K4AgAuP2 in C2/m, neutral Au interstitial, 32-atom cell, from the pure elements by HSE (remark: doubtful: it includes the strain energy of another functional's geometry) -> ΔEf 1.78 eV
Al2AsSb in R-3m, Bi substituting for Sb, 1 in 13 by r²SCAN -> a-axis lattice constant 3.802 Å, unit-cell parameter c 19.95 Å, doped-site bond distance d_avg, averaged over the 6 nearest neighbours 2.969 Å, volume change per atom 0.461 %
AlIrV6 in Pm-3, neutral H in an interstitial position, supercell size: 32 atoms, reference: pure elements by WC (remark: doubtful: it includes the strain energy of another functional's geometry) -> ΔEf -0.18 eV
GaMg2SbN4 in Pmn21 by r²SCAN -> computed largest energy gap near the Fermi level 1.857 eV, computed energy separation between the highest filled and lowest empty states 1.857 eV
SrMg2Cu2Sn2 in R-3m, (10-11) surface, 11.5 Å film by optB86b-vdW (remark: doubtful: it includes the strain energy of another functional's geometry) -> surface energy 1.18 J m-2
AlRuNbMg(110) surface in F-43m, 13.3 Å thick layer by PET-MAD-S 1.6 (machine-learned potential) -> surface energy 1.65 J m-2
NbTi5CN5 in P3m1, neutral Ti vacancy (site 5 of 5), 48 atoms/cell by r²SCAN -> average outward breathing displacement of the defect's nearest neighbours 0.072 Å, greatest distance moved by any host atom 0.144 Å
YTi2Ir2 in I4/mmm by GGA-PBEsol -> volume per atom 18.8 Å³/atom
Ni3Co2Fe3(110) surface in P4mm, 5.2 Å thick layer by HSE (remark: doubtful: it includes the strain energy of another functional's geometry) -> surface energy 1.67 J m-2
GaHf3N2 in P63/mmc by r²SCAN -> electronic density of states near the Fermi level (within about 0.4 eV) 0.346 states/eV per atom
PbAgSeF(100) surface in P4/nmm, 8.2 Å thick layer by vdW-DF3-opt2 (remark: doubtful: it includes the strain energy of another functional's geometry) -> surface energy 0.55 J m-2
AgLaOSe in P4/nmm, Cd at the Ag position, 1 of 8 replaced by GGA-PBEsol -> computed largest energy gap near the Fermi level 1.027 eV, computed energy separation between the highest filled and lowest empty states 0.000 eV
Ni4Pt4FeMn2 in Immm by GGA-PBEsol -> E_f -0.14 eV per atom
xifengite (Fe5Si3), Ga at the Fe position (15-fold site), 1 of 20 replaced by HSE -> energy of substitution 1.11 eV
rock-salt TiN, Re at the Ti position, 1 of 16 replaced by TPSS (remark: doubtful: it includes the strain energy of another functional's geometry) -> energy of substitution 4.97 eV
SnAu, (110) film, approx. thickness 15 Å, Ag instead of the outermost Au by LDA -> electronic density of states near the Fermi level (within about 0.2 eV) 0.452 states/eV per atom
CdS in R3m by Stillinger-Weber (force field) -> volume per atom 24.8 Å³/atom; vs measured: CdS (F-43m): volume = 24.81 Å³/atom (diffraction)
Ni16AuPd3V4 in P-43m by GGA-PBEsol -> energy relative to the composition-weighted average of VPdNi4 and VAuNi4 in their F-43m forms -2.978 meV atom⁻¹
langasite Ba3Fe3Si2TaO14 by BEEF-vdW (remark: not the ground state) -> maximum atom-resolved spin moment 3.921 μ_B
Cu3Ca2Ge in P63/mmc, neutral Ge vacancy, supercell size: 36 atoms, reference: pure elements by HSE (remark: doubtful: it includes the strain energy of another functional's geometry) -> ΔEf 2.43 eV
Ru4VSc3 in P4/mmm by HSE -> electronic density of states near the Fermi level (within about 0.4 eV) 0.343 states/eV per atom
ZnLiNaSe2(010) surface in C2/m, 8.1 Å thick layer by HSE -> computed bandgap 2.74 eV
MoWS4 in Cm, Bi at the Mo position (site 1 of 2), 1 of 6 replaced by r²SCAN+D3(BJ) -> a-axis lattice constant 5.595 Å, unit-cell edge length b 3.230 Å, doped-site bond distance d_avg, averaged over the 6 nearest neighbours 2.679 Å, volume change per atom 3.553 %
In3Pd2, (100) film, approx. thickness 11 Å, Mg instead of the outermost In by GGA-PBEsol -> average nearest-neighbor distance ⟨dNN⟩ 2.686 Å, vertical height h between the lowest and highest atoms 9.218 Å, nearest-neighbour distance from a substitution site to the rest of the slab 2.696 Å
CuScMg2(100) surface in I4/mmm, 8.9 Å thick layer by r²SCAN -> work function Φ 3.47 eV
SnPd5Te2, neutral Pd vacancy (10-fold site) in a sheet, supercell size: 32 atoms, reference: pure elements by SOGGA (remark: doubtful: it includes the strain energy of another functional's geometry) -> ΔEf 1.40 eV
Al8CuRh2 in C2/m by r²SCAN -> E_f -0.49 eV per atom
Nb5Si2P in Fmmm, Sb at the P position, 1 of 4 replaced by r²SCAN -> a-axis lattice constant 9.322 Å, unit-cell edge length b 9.324 Å, unit-cell parameter c 11.89 Å, doped-site bond distance d_avg, averaged over the 10 nearest neighbours 2.873 Å, volume change per atom 2.047 %
Sn6In2CuAu3(10-10) surface in P-3m1, 3.8 Å thick layer by rev-vdW-DF2 -> electronic density of states near the Fermi level (within about 0.2 eV) 0.624 states/eV per atom
Al5InP2As4 in P3m1 by HSE -> computed largest energy gap near the Fermi level 1.353 eV, computed energy separation between the highest filled and lowest empty states 1.353 eV
Sc3S2 in R-3m, neutral S vacancy, 35-site supercell, μ_Sc at the Sc-rich limit by r²SCAN+D3(BJ) -> ΔEf 0.31 eV
Ga5Sr(11-20) surface in P6/mmm, 4.6 Å thick layer by GGA-PBEsol -> surface energy 0.69 J m-2